- In4PAsSb2 [#156]: rev-vdW-DF2 average volume per atom 32 Å³/atom
- Mg3Au3Ge [#166]: HSE06 (remark: without LO-TO splitting) maximum zone-center phonon frequency (no LO-TO splitting) 283 cm^-1
- In3AlSe6 [#146], +0.75% equibiaxial strain in (0001): r2SCAN+SOC average volume per atom 25 Å³/atom
- Li2In [I4/mmm]: HSE06 (remark: doubtful: it includes the strain energy of another functional's geometry) formation energy per atom -0.3 eV/atom
- HgMg4SSe4 [R3m]: r2SCAN (remark: without LO-TO splitting) maximum zone-center phonon frequency (no LO-TO splitting) 368 cm^-1
- Ti2Zn2Sn [Cmmm]: PBEsol electronic DOS in a window of about ±0.2 eV centered on the Fermi energy 0.715 states/eV per atom, G_H 65.61 GPa, isotropic Young's modulus in the Voigt–Reuss–Hill (VRH) scheme 166.1 GPa, ħω_p (directional average) 2.747 eV, (ρλ)_avg over directions 17.86 10⁻¹⁶ Ω m², Poisson's ratio ν_H in the Hill approximation 0.266
- chalcopyrite cadmium germanium diarsenide, uniaxially strained by +3% along [110], zero transverse strain: MACE-MPA-0+D3(BJ) (machine-learned potential) (remark: without LO-TO splitting) maximum zone-center phonon frequency (no LO-TO splitting) 238 cm^-1; vs experiment: unstrained CdGeAs2 (I-42d): highest zone-centre phonon = 273.7 cm⁻¹ (room-temperature micro-Raman)
- Pd4AuSn [#5]: HSE06 electronic DOS in a window of about ±0.4 eV centered on the Fermi energy 0.338 states/eV per atom, max. Γ phonon freq. (computed cell) 186.3 cm^-1